Simulation summary

Q: What does DFT (PBEsol) give for monoclinic MnFe$_{2}$Co$_{3}$ intermetallic (C2/m)?
A: The lattice parameter a is 8.865 Å, the unit-cell parameter b is 2.774 Å, the length of lattice vector c is 5.619 Å, the ρ$_{calc}$ is 8.672 g cm⁻³, the mean distance to the closest neighbouring atom is 2.410 Å and the angle between the a and c axes of the conventional cell is 107.8 °.

Task: estimate the r2SCAN meta-GGA result for monoclinic LaPtAu$_{2}$ intermetallic (C2/c).
Answer: lattice parameter a 5.343 Å, unit-cell parameter b 13.76 Å, length of lattice vector c 5.350 Å, ρ$_{calc}$ 13.96 g cm⁻³, mean distance to the closest neighbouring atom 2.821 Å and angle between the a and c axes of the conventional cell 118.3 °

Q: What does r2SCAN meta-GGA give for monoclinic K$_{4}$InBrCl$_{4}$ (Cm) (biaxial ε$_{∥}$ = -2.4%, (001) plane)?
A: The lattice parameter a is 13.90 Å, the unit-cell parameter b is 6.221 Å, the length of lattice vector c is 9.936 Å, the ρ$_{calc}$ is 2.607 g cm⁻³, the mean distance to the closest neighbouring atom is 3.111 Å and the shortest In–X distance (X in the first shell) is 3.111 Å.

Q: What does DFT (PBEsol) give for monoclinic sodium gold cobalt oxide (Na$_{2}$AuCoO$_{4}$) (Pm) (biaxial ε$_{∥}$ = -2%, (100) plane)?
A: The lattice parameter a is 3.515 Å, the unit-cell parameter b is 5.688 Å, the length of lattice vector c is 5.668 Å, the ρ$_{calc}$ is 5.638 g cm⁻³, the mean distance to the closest neighbouring atom is 1.966 Å and the shortest Na–X distance (X in the first shell) is 2.277 Å.

Measurements on unstrained ZnGeP2 (chalcopyrite, I-42d) find a = 5.46, c = 10.71 Å (298 K) and a density of 4.18 g/cm³ (298 K, X-ray).
Task: estimate the HSE06 hybrid DFT result for chalcopyrite zinc germanium phosphide (I-42d) (under uniaxial strain of +3% in the [110] direction).
Answer: lattice parameter a 5.553 Å, length of lattice vector c 10.59 Å, ρ$_{calc}$ 4.068 g cm⁻³, mean distance to the closest neighbouring atom 2.343 Å, shortest Zn–X distance (X in the first shell) 2.383 Å and longest Zn bond length in the first coordination shell 2.413 Å

Q: What does HSE06 hybrid DFT give for triclinic GaB$_{4}$As$_{3}$PSb (P1)?
A: The lattice parameter a is 5.009 Å, the unit-cell parameter b is 6.085 Å, the length of lattice vector c is 6.098 Å, the ρ$_{calc}$ is 5.255 g cm⁻³, the mean distance to the closest neighbouring atom is 2.083 Å and the shortest B–X distance (X in the first shell) is 1.980 Å.

Task: estimate the r2SCAN meta-GGA result for cubic strontium zirconium niobium oxide (Sr$_{2}$ZrNbO$_{6}$) (Fm-3m).
Answer: lattice parameter a 8.183 Å, ρ$_{calc}$ 5.520 g cm⁻³ and mean distance to the closest neighbouring atom 2.193 Å

As measured, TiO2 (oP24, Pbca) has a = 9.19 Å (on the paper's own axes). As measured, unstrained TiO2 (brookite, Pbca) has a density of 4 g/cm³.
Task: estimate the r2SCAN meta-GGA result for brookite titanium dioxide (Pbca) (under uniaxial strain of +1.5% in the [100] direction).
Answer: lattice parameter a 5.227 Å, unit-cell parameter b 9.135 Å, length of lattice vector c 5.439 Å, ρ$_{calc}$ 4.085 g cm⁻³, mean distance to the closest neighbouring atom 1.895 Å and shortest O–X distance (X in the first shell) 1.876 Å

When unstrained InGaS3 (hexagonal, P65) is measured, a = 6.6, c = 17.9 Å (single crystal, 100 K, single-crystal X-ray diffraction).
Task: estimate the HSE06 hybrid DFT result for hexagonal indium gallium sulfide (InGaS$_{3}$) (P6$_{1}$) (biaxial ε$_{∥}$ = -1%, (0001) plane).
Answer: lattice parameter a 6.723 Å, length of lattice vector c 18.20 Å, ρ$_{calc}$ 3.925 g cm⁻³, mean distance to the closest neighbouring atom 2.307 Å, shortest In–X distance (X in the first shell) 2.482 Å and longest In bond length in the first coordination shell 2.701 Å

Q: What does r2SCAN meta-GGA give for trigonal Cd$_{5}$ZnSe$_{3}$Te$_{3}$ (P3m1)?
A: The lattice parameter a is 4.430 Å, the length of lattice vector c is 21.83 Å, the ρ$_{calc}$ is 5.582 g cm⁻³ and the mean distance to the closest neighbouring atom is 2.656 Å.

Q: What does r2SCAN meta-GGA give for tetragonal lanthanum nickel tin oxide (La$_{2}$NiSnO$_{6}$) (P4/mmm)?
A: The lattice parameter a is 3.975 Å, the length of lattice vector c is 8.075 Å, the ρ$_{calc}$ is 7.173 g cm⁻³, the mean distance to the closest neighbouring atom is 2.125 Å, the shortest La–X distance (X in the first shell) is 2.645 Å and the longest La bond length in the first coordination shell is 3.034 Å.

Q: What does r2SCAN+rVV10 give for PdTaF6 (C2/m) (remark: doubtful: two programs disagree under rev-vdW-DF2)?
A: The lattice parameter a is 7.647 Å.

Task: estimate the r2SCAN meta-GGA result for MoTa2Nb4 (C2/m) (at 9 GPa).
Answer: lattice parameter a 10.20 Å, unit-cell parameter b 3.225 Å, length of lattice vector c 7.281 Å, ρ$_{calc}$ 11.64 g cm⁻³, mean distance to the closest neighbouring atom 2.742 Å and shortest Ta–X distance (X in the first shell) 2.729 Å

Experimentally, unstrained GaSe (hexagonal, P63/mmc) has a = 3.755, c = 15.94 Å and a density of 5.03 g/cm³.
Task: estimate the HSE06+D3 result for 2H β-gallium selenide (under uniaxial strain of -2% in the [11-20] direction).
Answer: lattice parameter a 3.755 Å, length of lattice vector c 16.48 Å, ρ$_{calc}$ 4.970 g cm⁻³, mean distance to the closest neighbouring atom 2.445 Å, shortest Se–X distance (X in the first shell) 2.445 Å and longest Se bond length in the first coordination shell 2.459 Å

Q: What does DFT (PBEsol) give for trigonal FeCo$_{9}$Pt$_{2}$ intermetallic (P3m1)?
A: The lattice parameter a is 2.563 Å, the length of lattice vector c is 24.31 Å, the ρ$_{calc}$ is 11.73 g cm⁻³, the mean distance to the closest neighbouring atom is 2.449 Å, the shortest Fe–X distance (X in the first shell) is 2.506 Å and the longest Fe bond length in the first coordination shell is 2.663 Å.

Q: What does r2SCAN meta-GGA give for rhombohedral zirconium titanium molybdenum nitride (ZrTi$_{2}$MoN$_{4}$) (R3m)?
A: The lattice parameter a is 3.075 Å, the length of lattice vector c is 30.17 Å, the ρ$_{calc}$ is 6.836 g cm⁻³, the mean distance to the closest neighbouring atom is 2.154 Å, the shortest Zr–X distance (X in the first shell) is 2.237 Å and the longest Zr bond length in the first coordination shell is 2.240 Å.

Q: What does HSE06 hybrid DFT give for hexagonal magnesium mercury zinc selenide (MgHgZnSe$_{3}$) (P6$_{3}$mc) (P = 6 GPa)?
A: The lattice parameter a is 4.069 Å, the ρ$_{calc}$ is 6.086 g cm⁻³, the mean distance to the closest neighbouring atom is 2.467 Å and the mean Hg-site bond distance (CN = 4) is 2.574 Å.

Q: What does r2SCAN meta-GGA give for trigonal NbWCN (P3m1) (P = 3 GPa)?
A: The lattice parameter a is 3.044 Å, the length of lattice vector c is 10.68 Å, the ρ$_{calc}$ is 11.73 g cm⁻³, the mean distance to the closest neighbouring atom is 2.167 Å, the shortest C–X distance (X in the first shell) is 2.089 Å and the longest C bond length in the first coordination shell is 2.300 Å.

In the lab, BaSi2 (high-pressure form, EuGe2 type, P-3m1) shows a density of 4.26 g/cm³. In the lab, unstrained BaSi2 (P-3m1) shows a = 4.061, c = 5.293 Å (polycrystal, powder XRD).
Task: estimate the r2SCAN meta-GGA result for trigonal barium disilicide (biaxial ε$_{∥}$ = -0.75%, (11-20) plane).
Answer: lattice parameter a 4.035 Å, length of lattice vector c 5.335 Å, ρ$_{calc}$ 4.248 g cm⁻³, mean distance to the closest neighbouring atom 2.711 Å, shortest Ba–X distance (X in the first shell) 3.291 Å and longest Ba bond length in the first coordination shell 3.308 Å

Task: estimate the r2SCAN meta-GGA result for La2Cu2AlGa5 (Amm2).
Answer: lattice parameter a 6.074 Å, unit-cell parameter b 6.070 Å, length of lattice vector c 10.39 Å, ρ$_{calc}$ 6.766 g cm⁻³, mean distance to the closest neighbouring atom 2.588 Å and shortest Al–X distance (X in the first shell) 2.421 Å

Experimentally, unstrained LaMnGe (P4/nmm) has a = 4.254 Å.
Q: What does DFT (PBEsol) give for tetragonal lanthanum manganese germanide (LaMnGe) (P4/nmm) (under uniaxial strain of +2% in the [001] direction)?
A: The lattice parameter a is 4.040 Å, the length of lattice vector c is 7.562 Å, the ρ$_{calc}$ is 7.169 g cm⁻³, the mean distance to the closest neighbouring atom is 2.656 Å, the shortest Mn–X distance (X in the first shell) is 2.466 Å and the longest Mn bond length in the first coordination shell is 2.466 Å.

Task: estimate the r2SCAN meta-GGA result for tetragonal SrCuAsF (P4/nmm).
Answer: lattice parameter a 4.101 Å, length of lattice vector c 8.625 Å, ρ$_{calc}$ 5.612 g cm⁻³ and mean distance to the closest neighbouring atom 2.456 Å

Q: What does HSE06 hybrid DFT give for tetragonal PbGe$_{4}$SiN$_{8}$ (I-4) (under uniaxial strain of +1.6% in the [001] direction)?
A: The lattice parameter a is 6.840 Å, the length of lattice vector c is 7.073 Å, the ρ$_{calc}$ is 6.401 g cm⁻³, the mean distance to the closest neighbouring atom is 1.818 Å, the shortest Ge–X distance (X in the first shell) is 1.801 Å and the longest Ge bond length in the first coordination shell is 1.910 Å.

Task: estimate the r2SCAN meta-GGA result for monoclinic cobalt nickel silicide (CoNiSi$_{2}$) (P2$_{1}$) (biaxial ε$_{∥}$ = +3.6%, (010) plane).
Answer: lattice parameter a 4.569 Å, unit-cell parameter b 4.293 Å, length of lattice vector c 4.579 Å, ρ$_{calc}$ 6.426 g cm⁻³, mean distance to the closest neighbouring atom 2.305 Å and shortest Ni–X distance (X in the first shell) 2.312 Å

Task: estimate the DFT (PBEsol) result for triclinic CuAg$_{3}$Si$_{2}$Se$_{6}$ (P1) (P = 2 GPa).
Answer: lattice parameter a 6.813 Å, unit-cell parameter b 7.003 Å, length of lattice vector c 6.938 Å, ρ$_{calc}$ 5.823 g cm⁻³, mean distance to the closest neighbouring atom 2.345 Å and shortest Si–X distance (X in the first shell) 2.228 Å

Q: What does r2SCAN+rVV10 give for monoclinic HfTaSeTe$_{3}$ (Pm) (biaxial ε$_{∥}$ = +2%, (001) plane)?
A: The lattice parameter a is 6.660 Å, the unit-cell parameter b is 3.837 Å, the length of lattice vector c is 6.636 Å, the ρ$_{calc}$ is 8.042 g cm⁻³, the mean distance to the closest neighbouring atom is 2.731 Å and the shortest Se–X distance (X in the first shell) is 2.636 Å.

Task: estimate the r2SCAN meta-GGA result for LaCoNiGa5 (C2).
Answer: lattice parameter a 7.955 Å, unit-cell parameter b 9.756 Å, length of lattice vector c 4.016 Å, ρ$_{calc}$ 7.470 g cm⁻³ and mean distance to the closest neighbouring atom 2.437 Å

Q: What does r2SCAN meta-GGA give for orthorhombic strontium magnesium tin selenide (SrMgSn$_{2}$Se$_{4}$) (Cmmm)?
A: The lattice parameter a is 8.432 Å, the unit-cell parameter b is 11.90 Å, the length of lattice vector c is 4.212 Å, the ρ$_{calc}$ is 5.229 g cm⁻³, the mean distance to the closest neighbouring atom is 2.908 Å and the shortest Sn–X distance (X in the first shell) is 2.980 Å.

Q: What does HSE06+D3 give for triclinic CH$_{3}$N$_{3}$O$_{2}$Se (P-1) (biaxial ε$_{∥}$ = +1.6%, (010) plane)?
A: The lattice parameter a is 5.903 Å, the unit-cell parameter b is 6.012 Å, the length of lattice vector c is 7.968 Å, the ρ$_{calc}$ is 2.272 g cm⁻³, the mean distance to the closest neighbouring atom is 1.267 Å and the shortest C–X distance (X in the first shell) is 1.087 Å.

Task: estimate the DFT (PBEsol) result for monoclinic copper cobalt chromium oxide (CuCo$_{2}$CrO$_{4}$) (C2/m).
Answer: lattice parameter a 11.48 Å, unit-cell parameter b 2.848 Å, length of lattice vector c 4.919 Å, ρ$_{calc}$ 6.207 g cm⁻³, mean distance to the closest neighbouring atom 1.882 Å and angle between the a and c axes of the conventional cell 98.25 °

Q: What does HSE06 hybrid DFT give for orthorhombic B$_{6}$NP$_{5}$ (Pmm2)?
A: The lattice parameter a is 3.104 Å, the unit-cell parameter b is 9.321 Å, the length of lattice vector c is 4.368 Å, the ρ$_{calc}$ is 3.072 g cm⁻³, the mean distance to the closest neighbouring atom is 1.827 Å and the shortest B–X distance (X in the first shell) is 1.600 Å.

Task: estimate the r2SCAN meta-GGA result for monoclinic ZrTi$_{6}$C$_{2}$N$_{5}$ (Cm) (under uniaxial strain of -1% in the [010] direction).
Answer: lattice parameter a 9.704 Å, unit-cell parameter b 4.272 Å, length of lattice vector c 6.880 Å, ρ$_{calc}$ 5.559 g cm⁻³, mean distance to the closest neighbouring atom 2.105 Å and shortest Ti–X distance (X in the first shell) 2.069 Å